First-principles data

Formula  Symmetry  System  Functional  Result  experiment
cubic gallium monoarsenide  -  -  LDA  atomic volume 22 Å^3/atom  volume = 22.59 Å³/atom (diffraction)
Ni4SiGeO8  F-43m  -4.5% biaxial strain in the (001) plane, other dimensions held  LDA  maximum local spin moment 1.519 Bohr magnetons  -